Simulation summary

When LuLiH₄ (I4₁/a) is calculated with HSE06, the calculated direct gap E_g,dir is 3.996 eV, the orientationally averaged effective hole mass (harmonic average) is 0.807 mₑ and the median photon energy hν for optical transitions is 7.779 eV.
We ran PBEsol on BiMgKI₆ (P312) (biaxially strained by +0.5% in the (0001) plane) and found that its calculated direct gap E_g,dir is 2.794 eV.
We ran LDA on CdI₃ (C2) (remark: doubtful: it relaxed to a cell whose proportions differ from the given one's by over 8%) and found that its calculated direct gap E_g,dir is 1.362 eV.
We ran evGW0@PBEsol on Cs2CaZn2S4 (C2/m) (on the lattice of Cs2CaCd2S4) and found that its calculated direct gap E_g,dir is 3.817 eV.
When BWO (C2/m) is calculated with HSE06, the calculated direct gap E_g,dir is 3.277 eV.
We ran HSE06 on Hf₂SrBaO₆ (R3m) and found that its calculated direct gap E_g,dir is 5.232 eV.
When Pd₄SrBa₃Te₄ (C2) (biaxially strained by +0.75% in the (010) plane) is calculated with revM11, the calculated direct gap E_g,dir is 4.936 eV.
When high-pressure uranium(VI) oxide (+3.6% shear deformation between [100] and [010]) is calculated with SOGGA11-X, the calculated direct gap E_g,dir is 6.237 eV. Measurements on unstrained UO3 (P21) find a band gap of 2.17 eV (experimental value quoted from Idriss).
When ThK₄S₄ (C2/m) is calculated with PBEsol, the calculated direct gap E_g,dir is 2.289 eV.
When C₁₈H₁₄N₂S₄ (P2₁/c) (biaxially strained by -0.5% in the (100) plane) is calculated with vdW-DF-C09, the calculated direct gap E_g,dir is 2.422 eV.
When CaBa₂Te₃ (P3̄m1) is calculated with r2SCAN, the calculated direct gap E_g,dir is 2.466 eV.
We ran rev-vdW-DF2 on Be₂F₃I (Cm) and found that its calculated direct gap E_g,dir is 4.628 eV.
We ran HSE06 on CuTlThSe₃ (Cmcm) and found that its calculated direct gap E_g,dir is 2.510 eV and its median photon energy hν for optical transitions is 5.393 eV.
When Hf2Sn3S2Se8 (P3m1) (+1.5% biaxial strain in the (0001) plane) is calculated with rev-vdW-DF2, the calculated direct gap E_g,dir is 0.837 eV.
We ran HSE06 on Cd₆Zn₄SeSTe₈ (P1) ((001) in-plane biaxial strain of +1%, no out-of-plane cell relaxation) and found that its calculated direct gap E_g,dir is 1.585 eV.
We ran PBEsol+SOC on rhombohedral lanthanum gallate (R3̄c) and found that its calculated direct gap E_g,dir is 3.814 eV. In experiments on LaGaO3 (Pnma), the band gap is 4.4 eV.
When SnHf₄S₇Se₃ (P3m1) is calculated with evGW0@r²SCAN, the calculated direct gap E_g,dir is 2.226 eV.
We ran vdW-DF-C09 on Ba2PbTiO6 (Fm-3m) (+3% biaxial strain in the (001) plane, other dimensions held) and found that its calculated direct gap E_g,dir is 0.804 eV.
When Sc4C3 (I-43d) (-2.4% biaxial strain in the (110) plane) is calculated with r²SCANh, the calculated direct gap E_g,dir is 0.924 eV.
We ran HSE06 on ordered Mg₀.₂₅Cd₀.₇₅Te (I4̄2m) (biaxially strained by +1.5% in the (110) plane) and found that its calculated direct gap E_g,dir is 1.772 eV, its orientationally averaged effective hole mass (harmonic average) is 0.293 mₑ, its energy difference ΔE with respect to the unstrained lattice is 2.885 meV/atom and its average in-plane stress (σ_xx + σ_yy)/2 (tensile > 0) is 0.968 GPa.
When C₄H₆O₂Se₂ (P1̄) is calculated with r²SCAN+D3(BJ), the calculated direct gap E_g,dir is 2.058 eV.
When ordered Mg₀.₆Hg₀.₄Te (I4̄m2) is calculated with r²SCAN+SOC, the calculated direct gap E_g,dir is 0.826 eV.
We ran MGGAC on C₆H₅N₃OS (P2₁) (at 2 GPa) and found that its calculated direct gap E_g,dir is 2.936 eV.
We ran HSEsol on C₄H₂N₂O₄ (P2₁/c) (at 1.5 GPa) and found that its calculated direct gap E_g,dir is 3.700 eV.
When K₂Na₄I₅Cl (C2/m) (+3.6% shear deformation between [010] and [001]) is calculated with DSH (remark: doubtful: the differences between the cells may be largely numerical noise or rounding), the calculated direct gap E_g,dir is 5.892 eV.
We ran TASK on beta-tungsten(VI) oxide (Pbcn) and found that its calculated direct gap E_g,dir is 2.312 eV. In experiments on WO3 (P21/c), the smallest direct gap is 3.5 eV (direct optical gap, photoelectrochemical).
When ordered GaSe₀.₇₅S₀.₂₅ (P6₃mc) is calculated with HSE06+D3, the calculated direct gap E_g,dir is 2.020 eV.
We ran PBEsol on AlGa₂N₃ (Cm) and found that its calculated direct gap E_g,dir is 2.539 eV. Experimentally, AlGa2N3 (alloy, P63mc) has a band gap of 4.09 eV (film, photoluminescence peak).
We ran HSE06 on MgHg6S7 (R3m) and found that its calculated direct gap E_g,dir is 0.732 eV.
We ran HSE06+D3(BJ) on InAl3Se4 (P63mc) (on the lattice of InAl3Te4) and found that its calculated direct gap E_g,dir is 1.273 eV and its median photon energy hν for optical transitions is 5.378 eV.
When Ca5P8 (C2/m) is calculated with LDA, the calculated direct gap E_g,dir is 1.036 eV.
We ran PBEsol0 on cristobalite-type germania (P4₁2₁2) and found that its calculated direct gap E_g,dir is 6.234 eV. Experiment gives GeO2 (rutile, P42/mnm) a band gap of 4.68 eV (10 K, optical absorption).